Computed values

compound & space group & system & functional & remark & result & experiment \\
\hline
ZrSnS$_{2}$Se$_{2}$ & C2, monoclinic & uniaxial strain ε = +3% along [010] & GW (G₀W₀@PBE) & - & computed band gap 2.09 eV & - \\
ZrSnSe$_{4}$ & - & ultrathin sheet & GGA-PBE & - & lattice constant a 3.782 Å; lattice constant b 6.767 Å; mean nearest-neighbour distance 2.712 Å; thickness t measured between outermost atomic centres 3.202 Å & - \\
magnesium silicon arsenide & Pna2$_{1}$, orthorhombic & - & r2SCAN+D4 & - & effective mass of electrons 0.39 mₑ & - \\
Ba$_{2}$ZrTiO$_{6}$ & P4mm, tetragonal & uniaxial strain ε = -1% along [100] & DFT-LDA & without LO-TO splitting & maximum zone-center phonon frequency (no LO-TO splitting) 788 cm-1 & - \\
lithia & Fm$\bar{3}$m, cubic & under biaxial strain of +1.2% in the (110) plane & GGA-PBE & - & computed band gap 4.96 eV & unstrained Li2O (Fm-3m): band gap 8.0 eV \\
NaLiB$_{2}$F$_{8}$ & Amm2, orthorhombic & under biaxial strain of +0.5% in the (010) plane & GGA-PBEsol & - & cell volume per atom 11.4 Å³/atom & - \\
TaVN$_{2}$ & P$\bar{6}$m2, hexagonal & under biaxial strain of +2% in the (0001) plane & r²SCAN & - & relative change in the (0001) interplanar spacing -0.590 % & - \\
cadmium telluride & P6$_{4}$22, hexagonal & uniaxial strain ε = +2% along [0001] & PET-MAD-S 1.6 (machine-learned potential) & - & cell volume per atom 31.5 Å³/atom & unstrained CdTe (F-43m): volume 34.01 Å³/atom (diffraction) \\
cubic Laves phase Au$_{2}$Pb & - & under biaxial strain of +2.4% in the (110) plane & EAM (force field) & - & E(ε) − E(0) 8.246 meV atom⁻¹; mean in-plane normal stress in the tension-positive convention 2.556 GPa & - \\
SnGeS2 & Pmn21 & +3% shear strain between [001] and [010] & rev-vdW-DF2 & doubtful: the k-points may have missed a band edge, or a crossing of bands & effective mass of electrons 0.25 mₑ & - \\
Ag$_{2}$CuAl & C2/c, monoclinic & - & r²SCAN & doubtful & relative energy taking the Cm atomic ordering with 100% unlike-species pairs as zero 6.704 meV atom⁻¹ & - \\
ordered Sn$_{0.125}$Si$_{0.375}$Ge$_{0.5}$ & Amm2, orthorhombic & - & r²SCAN & - & computed smallest valence-to-conduction band gap at the same k-point 0.350 eV & - \\